HfZr2O6 (#71) (under 7.5 GPa pressure) was studied in MACE-MPA-0 (machine-learned potential), where its volume equals 11 Å³/atom.
Within PBE+D3(BJ), MoReS3Te (#156) (under 0.5 GPa pressure) is found to have a volume of 19 Å³/atom.
rocksalt InN (#225) (-1.6% axial strain in the [001] direction) was studied in GFN1-xTB (tight binding), where its volume equals 14 Å³/atom. In experiments on unstrained InN (P63mc), the volume is 15.39 Å³/atom (diffraction).
Si2CGe (Pmn21) (-0.75% biaxial strain in the (001) plane) was studied in PET-OMAD-S (machine-learned potential), where its volume equals 15 Å³/atom.
WC-type TaC (#187) was studied in revPBE, where its volume equals 12 Å³/atom. When TaC (Fm-3m) is measured, the volume is 11.04 Å³/atom (diffraction).
Within PBEsol, Ga2Al3Sb5 (Imm2) (-2.25% biaxial strain in the (100) plane) is found to have a volume of 28 Å³/atom.
Within PBE, TaWCo6 (#123) is found to have a volume of 12 Å³/atom.
Within PBEsol+D3, CdHgSTe (#156) (-0.5% axial strain in the [0001] direction) is found to have a volume of 29 Å³/atom.